r²SCAN predicts that Ca2ScAu2 (P4/mbm) has a colour CIELAB (L*) of 83, a colour CIELAB (a*) of 1, a colour CIELAB (b*) of -3 and a colour CIELAB (C*) of 3.
r2SCAN+U predicts that MnPaPu2O8 (Cmm2) has an energy above hull of 184 meV/atom and a density of 8.57 g/cm³.
GW (G0W0 from r2SCAN) gives BiSb3Te6 (Cm) a calculated least direct gap of 0.54 eV, a quasiparticle weight at valence top of 0.75 and a quasiparticle weight at conduction bottom of 0.76. In experiments on BiSb3Te6 (alloy, R-3m), the band gap is 0.17 eV (FTIR absorption edge).
r²SCAN predicts that NdC6N9 (Cmcm) has an electrons per atom (filled shells, Nd 5d) of 1.3, a band centre from the valence band top (filled shells, Nd 5d) of -4.11 eV, an electrons per atom (filled shells, C 2p) of 2.1, a band centre from the valence band top (filled shells, C 2p) of -4.54 eV, an electrons per atom (filled shells, N 2p) of 3.7 and a band centre from the valence band top (filled shells, N 2p) of -3.39 eV.
r2SCAN + SOC predicts that Cs2Au2SeS (Amm2) has a valence spin splitting of 0.00 meV and a conduction spin splitting of 0.00 meV.
r²SCAN gives Hf3CAs (Cmcm) a volume of 16.5 Å³ per atom.
r2SCAN+rVV10 predicts that In2TeS4 (I4/m) has a bulk over shear modulus of 1.46, a longitudinal sound speed of 3.37 km/s, a transverse sound speed of 2.02 km/s, a mean sound speed of 2.23 km/s, a Debye temperature of 226 K and a minimum lattice thermal conductivity of 0.48 W/(m K).
r²SCAN gives ZrAl2Si (I4/mmm) a volume of 16.7 Å³ per atom.
r²SCAN gives Rh9Ir2Pt (P4/mmm) a permittivity at 633 nm (ε1) of -37 and a permittivity at 633 nm (ε2) of 34.
r2SCAN+U predicts that Mg6CrVO8 (P4/mmm) has a log moment slope with log volume of 0.11 and a hydrostatic bulk modulus of 169 GPa.
r²SCAN gives Ca2Mg2NiAs3 (P63/mmc) a spin polarisation of current of -15 %.
r2SCAN+rVV10 predicts that Cu3(TeO3)2F2 (C2/m) has an electron effective mass of 17.00 electron masses.